First-principles data

KHSe (R3m) by HSE06 -> calculated band gap 3.80 eV
ScGaAl2N4 (Cmmm) by HSE06 -> calculated band gap 3.47 eV
Sn5CoLa (P4/mmm) by SCAN+rVV10 -> calculated band gap 0.00 eV
ordered Nb3Mo1.5W0.5 (Amm2) by HSE06 -> calculated band gap 0.00 eV
NiCu3In2 (P-3m1) by HISS -> calculated band gap 0.00 eV
GaAl3N4 (P3m1), +2.4% uniaxial strain along [0001] by r2SCAN -> calculated band gap 3.65 eV [expt.: Al0.75Ga0.25N (alloy, wurtzite, P63mc): band gap = 5.25 eV (film, 300 K, deep-UV photoluminescence)]
HfGaInZnN4 (Pm) by HSE06 -> calculated band gap 1.57 eV
Zr3C2 (P-3m1) by TM -> calculated band gap 0.00 eV
Ru2LaB2 (Fddd) by HSE06 -> calculated band gap 0.00 eV
Zn3CdBeSe5 (Imm2) by HSE06 -> calculated band gap 2.37 eV
ordered SnS0.5Te1.5 (Cm) by HSE06+D3(BJ) (remark: doubtful: the gap is so narrow that the bands may be crossed or inverted) -> calculated band gap 0.14 eV
Mg2ZnO3 (P-6m2), +2% biaxial strain in the (0001) plane by PBEsol+D3(BJ) -> calculated band gap 1.81 eV
Ga4In2N3Sb3 (P3m1) by r²SCAN+SOC -> calculated band gap 0.00 eV
TlWOBr4 (C2/m), -0.8% (100) biaxial strain by HSE06 -> calculated band gap 0.00 eV
D019 WCo3 (P63/mmc), -3% uniaxial strain along [0001] by HSEsol -> calculated band gap 0.00 eV
orthorhombic perovskite yttrium indate, -1.5% (001) biaxial strain by r²SCAN+D3(BJ)-ATM -> calculated band gap 3.58 eV [expt.: unstrained YInO3 (P63cm): band gap = 3.8 eV (powder, diffuse reflectance edge)]